DFT results

Crystal; Space group; System; lab value; Theory; Remark; Result
CsPrTe2; P63/mmc; -; -; GGA-PBE; 4f levels left out; calculated energy band gap 1.35 eV
orthorhombic MgSiN2; -; -; "density 3.12 g/cm³ (X-ray density, X-ray powder diffraction); MgSiN2 (Pna21): smallest direct gap 6.35 eV (film, optical transmittance)"; HSE06 hybrid DFT; -; "calculated direct band gap 6.00 eV; density 3.16 g cm⁻³; energy relative to competing phases -215 meV atom⁻¹"
GdV2Fe4Ga6; Immm; -; -; r2SCAN meta-GGA; -; cell volume per atom 15.0 A^3/atom
Mn2BeCs2Se4; P42/nnm; element: Mn; -; r²SCAN+U+V (U and V by linear response); -; maximum local magnetic moment (r2SCAN+U+V) 4.42 Bohr magnetons
Sc3TcC4; Immm; -; -; r2SCAN meta-GGA; -; "shear modulus 129.3 GPa; tensile modulus 317 GPa"
HfNi3Sn2; P-3m1; -; -; GGA-PBE; -; E_f -0.29 eV/atom
TlOCl; Pmmn; -; -; optB86b-vdW; -; E_f -0.80 eV/atom
EuSiO3; Pm-3m; -; -; GGA-PBE; -; "density 7.34 g cm⁻³; energy relative to competing phases 298 meV atom⁻¹; cohesive energy E_c 5.81 eV/atom; total density of states (TDOS) at E_F 0.59 per eV per atom"